Simulation summary

According to DFT (PBEsol), monoclinic ordered Si0.5Ge0.25Sn0.25 [Cm] has a resistivity at 300 K of 13.3 μΩ cm.
According to r2SCAN meta-GGA, hexagonal intermetallic Mg3La3Zn2Al [P-62m] has a resistivity at 300 K of 124.4 μΩ cm.
In experiments on Ti3AlC2 (P63/mmc), the resistivity is 35.3 μΩ cm (polycrystal, 300 K). According to DFT (PBEsol), alpha-titanium aluminum carbide 312 has a resistivity at 300 K of 16.2 μΩ cm.
At the DFT (PBEsol) level, tetragonal intermetallic Zr2PdIn [P4/mmm] shows a resistivity at 300 K of 24.7 μΩ cm.
According to DFT (PBEsol), rhombohedral NbHfBN [R3m] (same cell size and shape as HfNbCN) has a resistivity at 300 K of 21.5 μΩ cm.
At the r2SCAN meta-GGA level, cubic K2SnNbO6 (potassium tin niobium oxide) [Fm-3m] (remark: doubtful) shows a resistivity at 300 K of 34.3 μΩ cm.
According to r2SCAN meta-GGA, hexagonal ScCuSi (scandium copper silicide) [P-62m] (remark: doubtful) has a resistivity at 300 K of 29.1 μΩ cm.
At the r2SCAN meta-GGA level, hexagonal NbTiGeC [P-6m2] shows a resistivity at 300 K of 42.2 μΩ cm.
At the DFT (PBEsol) level, TaTi3C2 [Pm] shows a resistivity at 300 K of 29.6 μΩ cm.
At the DFT (PBEsol) level, rhombohedral Ti4CN3 [R-3m] shows a resistivity at 300 K of 15.7 μΩ cm.
At the DFT (PBEsol) level, hexagonal intermetallic TiCu2 [P6/mmm] shows a resistivity at 300 K of 22.6 μΩ cm.
At the r2SCAN meta-GGA level, tetragonal intermetallic BaZnGa2Al [I-4m2] shows a resistivity at 300 K of 27.0 μΩ cm.
At the r2SCAN meta-GGA level, orthorhombic TiGeSi [Cmmm] (same cell size and shape as WGeSi) shows a resistivity at 300 K of 27.1 μΩ cm.
At the DFT (PBEsol) level, trigonal HfTi5C6 (hafnium titanium carbide) [P-3m1] shows a resistivity at 300 K of 14.2 μΩ cm.
According to DFT (PBEsol), tetragonal intermetallic CaZn4 [I4/mmm] (same cell size and shape as CaAl4) has a resistivity at 300 K of 18.5 μΩ cm.
At the DFT (PBEsol) level, tetragonal intermetallic SrMgPt2Sn [I-4m2] shows a resistivity at 300 K of 13.6 μΩ cm.